Calculated properties

* BaSrTi2O6 [I4mm], +1% uniaxial strain along [100]: PET-OMAD-S+D3(BJ) (machine-learned potential) volume per atom 12.0 Å3/atom
* RhCoAl4 [P4/mmm]: MACE-MPA-0 (machine-learned potential) volume per atom 15.7 Å3/atom
* Sc5AlN6 [C2/m, #12], uniaxial strain ∥ [100]: +1%: MACE-MPA-0 (machine-learned potential) volume per atom 11.1 Å3/atom
* HfMoN2 [P-6m2, #187], at 6 GPa: GGA-PBE volume per atom 10.8 Å3/atom
* 1T-stannic selenide: rVV10 volume per atom 27.0 Å3/atom; vs expt.: volume 25.74 Å³/atom (diffraction)
* CoCu2 [P-3m1, #164]: GGA-PBEsol volume per atom 11.0 Å3/atom
* Sn2HfTiO6 [I4mm, #107], at 12 GPa: RPBE volume per atom 12.8 Å3/atom
* HfW2Mo3N6 [P-3m1], at 2 GPa: PET-OMat-S (machine-learned potential) volume per atom 10.3 Å3/atom
* InScN2 [P3m1, #156], at 6 GPa: MACE-MPA-0 (machine-learned potential) volume per atom 14.5 Å3/atom
* Cd3STe2 [I-4m2, #119], under biaxial strain of -1% in the (100) plane: PET-OMAD-S (machine-learned potential) volume per atom 30.5 Å3/atom
* B1 indium mononitride: LAK volume per atom 13.0 Å3/atom; vs expt.: InN (P63mc): volume 15.39 Å³/atom (diffraction)
* Zr3TiO8 [I-42m, #121]: r²SCAN volume per atom 11.1 Å3/atom
* BiAlPAs [Cc, #9]: PET-OMat-S (machine-learned potential) volume per atom 25.8 Å3/atom
* CuGaS2 (copper thiogallate) [P4/mmm, #123]: r²SCAN volume per atom 15.7 Å3/atom; vs expt.: CuGaS2 (I-42d): volume 18.75 Å³/atom (diffraction)
* HfZn [Pm-3m]: PET-OMat-S (machine-learned potential) volume per atom 18.0 Å3/atom
* MgLa2O4 [I4/mmm, #139], under biaxial strain of -0.8% in the (001) plane: LAK volume per atom 13.7 Å3/atom